Simulation summary

* molybdenum(III) oxide (01-12) (space group R-3c): r²SCAN+U+rVV10 surface energy 1.78 J/m²
* Ba2CaTeO6 (space group Fm-3m): r²SCAN modulus of elasticity in shear 70 GPa, E 176 GPa
* Li6O7Zr2 (space group C2/c): G0W0 with the Bethe-Salpeter equation (from r²SCAN) theoretical optical energy gap from BSE on top of G0W0 5.82 eV, lowest direct excitonic transition energy from G₀W₀ and the Bethe–Salpeter equation 5.87 eV, theoretical exciton binding energy included in the optical gap 0.76 eV
* BaSO4 (space group Pnma): r²SCAN atomic volume 14.5 A^3/atom; vs measured: volume 14.46 Å³/atom (diffraction)
* ordered TiGe0.5Si0.5 (space group P21/m): r²SCAN ρ 5.32 g cm⁻³, ΔE vs. competing phases 15 meV/atom, atomization energy per atom 5.19 eV atom⁻¹, density of states at the Fermi level 0.24 per eV per atom
* CrI6Nb (space group R3): r²SCAN formation enthalpy -0.62 eV atom⁻¹
* Th2PdSi3 (space group Fmmm): r²SCAN+rVV10 net magnetization 0.00 μB per atom
* Bi3O7W (space group C2): r²SCAN+rVV10 atomic volume 14.6 A^3/atom
* LiN2 (space group P63/mmc): r²SCAN ρ 2.00 g cm⁻³, ΔE vs. competing phases -15 meV/atom, atomization energy per atom 4.00 eV atom⁻¹, density of states at the Fermi level 0.29 per eV per atom
* SrTi2O5 (space group C2): DD-r²SCANH with spin-orbit coupling excess of the smallest direct bandgap over the fundamental bandgap at the DD-r2SCANH level 0.63 eV
* F2LuO2Y (space group R3m): r²SCAN+U, at the ground state's structure estimated energy of the trivalent cerium 5d state below the bottom of the conduction band 0.85 eV
* AgAl3As2Te2 (space group C2): HSE theoretical E_g (direct) 1.82 eV
* C7Nb10 (space group C2/m): r²SCAN+rVV10 ρ 7.65 g cm⁻³, ΔE vs. competing phases 48 meV/atom, atomization energy per atom 7.79 eV atom⁻¹, density of states at the Fermi level 0.34 per eV per atom
* Dy2FeN3 (space group Immm): GGA-PBEsol (remark: 4f moments left out) largest local moment 1.79 Bohr magnetons, saturation magnetisation μ_0M_s 0.00 T, energy of the lowest non-ferromagnetic order relative to the ferromagnetic state -180 meV per magnetic atom
* AgCuSnTe3 (space group P21/m): r²SCAN+rVV10 ρ 7.15 g cm⁻³, ΔE vs. competing phases 84 meV/atom, atomization energy per atom 3.13 eV atom⁻¹, density of states at the Fermi level 0.46 per eV per atom
* Ti2FeRu3Rh2B2 (space group P2/m): r²SCAN net magnetization 0.03 μB per atom; vs measured: Ti2FeRu3Rh2B2 (P4/mbm): saturation moment per atom 0.17 μB (5 K, at 7 T)
* NiAu3 (space group P4/mmm): r²SCAN atomic volume 15.8 A^3/atom
* Ca2CdO4Sr (201) (space group Cmmm), sites: 1: the study of adsorption in the RPA (on RPBE's orbitals and r²SCAN's structures) E_ads(F) from the RPA 0.84 eV
* Ba5Ir4LaO18 (space group P1): r²SCAN atomic volume 14.3 A^3/atom
* Ca7Ir16O48V (space group P1): r²SCAN largest local moment 0.98 Bohr magnetons, saturation magnetisation μ_0M_s 0.04 T, energy of the lowest non-ferromagnetic order relative to the ferromagnetic state -42 meV per magnetic atom
* Cs3Cu4EuO32S8 (space group P1): r²SCAN+U formation enthalpy -1.57 eV atom⁻¹
* CaO32Pb7Ti12 (11-1) (space group Cm): r²SCAN+rVV10 surface energy 0.84 J/m²
* wurtzite MgTe (space group P63mc), (11-20) surface: r²SCAN+rVV10 surface energy 0.44 J/m²
* Ca2GaNSn (space group P21/m), neutral vacant N site, N-rich chemical potentials: r²SCAN+rVV10 energy of formation 1.73 eV
* CdSiN2 (space group I-42d): HSE theoretical E_g (direct) 3.63 eV
* Mg2TaN3 (space group Cmc21): r²SCAN modulus of elasticity in shear 57 GPa, E 150 GPa
* cadmium germanium nitride (space group Pna21): HSE net magnetization 0.00 μB per atom
* AgCd2InS4 (space group Pmn21): evGW0 theoretical energy band gap 2.14 eV
* CrMgS4Sc (space group Imma): r²SCAN theoretical energy band gap 1.74 eV
* CuIn2PS2 (space group I-4m2): HSE formation enthalpy -0.52 eV atom⁻¹
* sodalite-type Al6O12SeSr4: HSE theoretical energy band gap 4.13 eV
* La2O7SrW (space group P21/c): r²SCAN+rVV10 bulk modulus K 113 GPa